DFT results

Calculations on the (11-20) surface of Au3AgIn [P3m1] (4.6 Å film) with DFT (PBE) yield a calculated band gap of 0.00 eV. With DFT (r2SCAN), we obtain for the point defect C_i× in CNTaTi [R3m, rhombohedral] (periodic cell with 28 atoms) a density of states within about 0.4 eV of the Fermi level of 0.327 states/eV per atom. Calculations on the (0001) surface of MoSn2 [P6_222, hexagonal] (12.3-Å-thick slab) with DFT (LDA) yield a work function of 4.64 eV. Calculations on the (100) surface of ZrGa2-type Al2Ti (9.8-Å-thick slab) with MACE-MPA-0 (machine-learned potential) yield a surface energy of 1.69 J/m². Calculations on Co2Mn [P-3m1, trigonal] with DFT (LDA) yield a volume of 9.8 Å³ per atom. Calculations on the (001) surface of CdSb [Pbca] (13.1 Å film) with DFT (LDA) (remark: doubtful: it includes the strain energy of another functional's geometry) yield a surface energy of 0.40 J/m². With PET-OMAD-S (machine-learned potential), we obtain for Ge3Pd2Pt4 [Amm2, orthorhombic] a shear modulus (Hill average) of 38.71 GPa, a Young's modulus (Hill average) of 108.8 GPa, a highest zone-centre vibration of the computed cell of 245.6 cm⁻¹ and an energy of mixing from Pd2Ge and Pt2Ge in the P-62m structure of 4.592 meV/atom. Calculations on the (11-20) surface of Al4As2PSb [P3m1, trigonal] (10.2-Å-thick slab) with DFT (r2SCAN) yield an electron affinity of 3.81 eV. Calculations on rock-salt ZrN [Fm-3m] with DFT (PBEsol) yield a volume of 11.8 Å³ per atom. In the lab, it shows a volume of 11.99 Å³/atom (diffraction). With DFT (PBE), we obtain for the (11-20) surface of YLuO3 [P-3m1] (7.2 Å film) a surface energy of 1.39 J/m². Calculations on the point defect Si_C in CNTiZr [R3m, rhombohedral] (substituted fraction x = 1/7) with PET-OMAD-S (machine-learned potential) yield a substitution energy of 3.13 eV. Calculations on LiMg14Zr [Amm2, orthorhombic] with rev-vdW-DF2 yield a density of states within about 0.4 eV of the Fermi level of 0.493 states/eV per atom.